Computed values

| Crystal | Symmetry | System | Theory | Remark | Result | experimental value |
|---|---|---|---|---|---|---|
| In3AlP4 | Pmm2 | on the lattice of In3AlAs4 | WC | - | theoretical VBM–CBM gap 0.40 eV | In3AlP4 (alloy, P63mc): band gap = 2.05 eV (nanostructure, 300 K, cathodoluminescence) |
| SrCaMgTe3 | C2/c, monoclinic | - | r2SCAN | - | direction-averaged hole mass mh (harmonic mean) 0.392 m_0 | - |
| Y2Sc2AlN5 | R3m | +2% uniaxial strain along [1-100] | evGW0@r2SCAN | - | theoretical VBM–CBM gap 0.87 eV | - |
| Ge3CO8 | C2 | - | SevenNet-0 (machine-learned potential) | - | volume per atom 15.8 Å^3/atom | - |
| Ga4PAsSb2 | P-4m2, tetragonal | - | r2SCAN | - | direction-averaged hole mass mh (harmonic mean) 0.087 m_0 | - |
| Ga4C3 | R-3m, rhombohedral | same cell size and shape as Al4C3 | PBEsol | without LO-TO splitting | top zone-centre optical mode 783 cm⁻¹ | - |
| ScInN2 | R3m, rhombohedral | under biaxial strain of -0.5% in the (0001) plane | LDA | - | volume per atom 14.5 Å^3/atom | - |
| Ba4H4ICl3 | I4mm, tetragonal | - | PBEsol | - | static εr 10.6 | - |
| Ta2W2Ag | I4/mmm | on the lattice of Ta2W2Ru | HSE06 | without LO-TO splitting | top zone-centre optical mode 208 cm⁻¹ | - |
| CuMg2AlS4 | I-4, tetragonal | - | PBEsol | - | me* 0.23 m_0 | - |
| Sb4Te4SeS | P2/m, monoclinic | - | r2SCAN+rVV10 | - | lowest optical-branch frequency at the BZ center (negative for an imaginary mode) 42.07 cm⁻¹ | - |
| CdSiN2 | I-42d, tetragonal | under biaxial strain of -1.5% in the (001) plane | HSE06 | - | theoretical VBM–CBM gap 3.07 eV | - |
| Sr2PdO4 | Cmmm, orthorhombic | - | LDA | - | me* 1.49 m_0 | - |
| Ti6O | P-31m, trigonal | -2% [11-20] uniaxial strain | r2SCAN | - | lowest optical-branch frequency at the BZ center (negative for an imaginary mode) 152.0 cm⁻¹ | - |
| SrPt3Ag2 | P6/mmm, hexagonal | - | AM05 | - | density of states within about 0.2 eV of the Fermi energy 0.359 states/eV per atom | - |
| CaMg2P2O8 | R-3 | - | SevenNet-0 (machine-learned potential) | - | bulk modulus K 66 GPa | - |
| Ni3Ge | P63/mmc | +2.4% uniaxial strain along [1-100] | r2SCAN | without LO-TO splitting | top zone-centre optical mode 303 cm⁻¹ | - |
| AuLaO2 | P2_1/m, monoclinic | - | PBEsol | - | volume per atom 18.9 Å^3/atom | - |
| HfGe2 | Fddd | on the lattice of TiGe2 | LAK | - | density of states within about 0.2 eV of the Fermi energy 0.251 states/eV per atom | - |
| SrNiBr6 | R-3m | - | HSE06 | doubtful: it relaxed to a cell whose proportions differ from the given one's by over 8% | ΔEf -1.04 eV atom⁻¹ | - |
| SnSe2 | R-3m, rhombohedral | - | HSE06 | - | theoretical VBM–CBM gap 0.99 eV | SnSe2 (P-3m1): band gap = 1.02 eV |
| CaPtSiGe2 | I4mm, tetragonal | under biaxial strain of -1.2% in the (110) plane | SCAN | - | density of states within about 0.2 eV of the Fermi energy 0.296 states/eV per atom; strain energy per atom 2.388 meV/atom; direction-averaged in-plane stress σip (positive for tension) -1.731 GPa | - |
| RbPtO6I | P312, trigonal | +1.6% biaxial strain in (11-20), no Poisson relaxation | vdW-DF | - | strain energy per atom 2.338 meV/atom; direction-averaged in-plane stress σip (positive for tension) 1.600 GPa | - |
| Sn3S3Se2Te | P3m1, trigonal | - | HSE06 | doubtful: it includes the strain energy of another functional's geometry | ΔEf -0.27 eV atom⁻¹ | - |